Compound & Space group & System & Theory & Remark & Result & expt. \\
\hline
ordered FeSe$_{1.5}$S$_{0.5}$ & Pc & (011) slab, NSP calculation & r²SCAN+rVV10 & may be polar & surface energy γ 1.40 J/m² & - \\
Ga1 Pt2 S2 Sb1 & P2$_1$ & (100) slab & r2SCAN meta-GGA & - & surface energy γ 0.63 J/m² & - \\
Hg1 Sb3 Zn2 & P2$_1$/c & - & r2SCAN meta-GGA & without scattering by electrons & aa component of the lattice thermal conductivity tensor at 300 K (BTE with r2SCAN force constants) 0.52 W/(m·K); κ$_L$ along b at 300 K (r2SCAN, phonon BTE) 0.64 W/(m·K); lattice thermal conductivity along [001] at 300 K obtained by solving the BTE with r2SCAN force constants 1.04 W/(m·K); isotopically pure average lattice thermal conductivity at 300 K (r2SCAN, BTE) 0.74 W/(m·K); maximum directional lattice thermal conductivity at 300 K from the Boltzmann transport equation with r2SCAN 1.04 W/(m·K) & - \\
B3 Ir2 & P6$_3$/mmc & - & r2SCAN meta-GGA & - & heat of formation -0.15 eV/atom & - \\
MgAg3 & R-3m & - & r2SCAN meta-GGA & - & volume per atom 17.4 Å³ per atom & MgAg3 (Pm-3m): volume 17.34 Å³/atom (diffraction) \\
As1 In3 Li2 Si2 & Imm2 & - & r2SCAN meta-GGA & - & heat of formation -0.24 eV/atom & - \\
boron trioxide & Pbcn & temperature: 300, bands: hse06, carriers: electrons, doping: 19 & r²SCAN's bands fitted to HSE06's (with spin-orbit coupling) & - & band gap used in the calculation (HSE06 with spin-orbit coupling) 10.58 eV & - \\
Mg2ZnAs2 & Fdd2 & - & r²SCAN+rVV10 & - & shear modulus G 28 GPa; Young's modulus 70 GPa & - \\